First-principles data

Mg4CdSe5 (space group P3m1), As on Se's site by r2SCAN+rVV10, against HSE06's band edges => position of the defect's donor level below E_CBM 2.24 eV, acceptor energy level E_A measured from the top of the valence band 1.03 eV, deepest defect level measured from the nearest band edge 1.03 eV
L12 TiPd3 (space group Pm-3m), (111) surface by r²SCAN => E_vac − E_F 5.0 eV
tetradymite-type Sb2Te2Se (space group R-3m) by HSE06+D3 => formation enthalpy -0.2 eV/atom
TaRu3 (space group P-6m2, No. 187), B_i center by r²SCAN => binding energy (BE) of one additional B atom 0.08 eV, relaxation volume of one B interstitial 8.3 Å³, ΔM_tot of the cell on adding one B atom 0.00 μB
Ba2V2O5 (space group P4/mmm, No. 123), Va_O⁰ center by r²SCAN => change in total cell magnetization due to one vacancy 0.54 μB
TiRh3 (space group Pm-3m, No. 221) by the RPA on formation and cohesion (on r2SCAN's orbitals) => cohesive energy in the random-phase approximation 6.01 eV/atom
Hf3Rh4 (14-50) surface (space group R-3, No. 148) by r²SCAN => E_surf 1.9 J/m²
HfNbGe (112) surface (space group I4/mmm, No. 139) by r²SCAN => E_vac − E_F 4.3 eV
Ca7Hg(O2)8 (space group P1, No. 1) by r2SCAN0 => theoretical density 4.10 g/cm3, decomposition energy (negative if stable) 99 meV/atom
In4SnSe8 (space group R3m, No. 160) by r2SCAN+rVV10 => theoretical density 5.75 g/cm3, decomposition energy (negative if stable) 12 meV/atom, cohesion energy 3.35 eV/atom
ZrSi2O6 (space group C2/c), interstitial N by the study of a defect (r2SCAN, against HSE06's band edges) => defect formation energy for a midgap Fermi level, minimized over the allowed atomic chemical potentials 5.18 eV, ΔE_f of the interstitial (E_F at mid-gap, μ of the pure element) 4.15 eV
Pd2AuTe6 (2-1-11) surface (space group P-31m, No. 162) by r2SCAN+rVV10 => E_surf 0.5 J/m²
Ag2BeSiO4 (space group Pca21, No. 29) by r²SCAN => formation enthalpy -1.9 eV/atom
alpha-Sc (10-10) surface by r²SCAN => E_vac − E_F 3.6 eV; vs measured: Sc (P63/mmc): work function 3.5 eV
Bi3ScS6 (space group R-3) by r2SCAN+rVV10 => hydrogenic donor ionization energy E_D 7.6 meV, effective Bohr radius of a hydrogenic donor 28.6 angstrom, static dielectric constant for point-charge screening 33.1
CaIn2GeN4 (space group I-42m) by r²SCAN => average volume per atom 15 A^3/atom
Fe2Co13 (11-3) surface (space group C2/m, No. 12) by r²SCAN => E_surf 2.4 J/m²
FeAl6 (space group Cmcm) by revTPSS => net magnetization 0.0 μB/atom
La2Te2S (space group Pnma, No. 62) by HSE => computed E_g^dir 0.68 eV, computed band gap including spin-orbit coupling 0.45 eV
Ga7AlN8 (space group P3m1, No. 156) by r2SCAN+rVV10 => bulk modulus 202 GPa
CdAlSbSe (space group R3m, No. 160) by DD-r2SCANH with spin-orbit coupling => computed E_g 1.3 eV
In2Te2S (110) surface (space group Imm2, No. 44) by the study of adsorption in HSE06+D4 (starting from r2SCAN+rVV10's structures) => E_ads(O) from HSE06+D4 1.92 eV, E_ads(S) from HSE06+D4 0.13 eV, ΔE_O* − ΔE_S* at the HSE06-D4 level 1.787 eV
Ca3ZnO (space group Pm-3m, No. 221) by r²SCAN => bulk modulus 52 GPa
Er2Mo3Si4 (space group P21/c, No. 14) by r²SCAN => average volume per atom 16 A^3/atom
Ba3V2O7 (space group I4/mmm) by HSE => computed E_g 1.2 eV
zircon-type NdCrO4 by r²SCAN => theoretical density 5.02 g/cm3, decomposition energy (negative if stable) -12 meV/atom
Ca16Zr15VO48 (space group P-1, No. 2) by r2SCAN0 => formation enthalpy -3.6 eV/atom
Ca2Pd4As3 (space group P-62m, No. 189), Va_Ca⁰ center by r²SCAN => change in total cell magnetization due to one vacancy 0.00 μB
CdSiSb2 (space group I-42d) by HSE06+D3 => average volume per atom 29 A^3/atom
Y6Zn23 (space group Fm-3m, No. 225) by r²SCAN => net magnetization 0.0 μB/atom
WMo2O6 (space group P42/mnm, No. 136) by a search for hops corrected in HSE06 (with a learned potential, which alone relaxed some or all structures) (remark: here with no correction for the supercell's size) => HSE06 diffusion barrier for interstitial copper along the most favourable path 0.518 eV
ScMo2O6 (space group P21/c, No. 14) by HSE => computed E_g 0.6 eV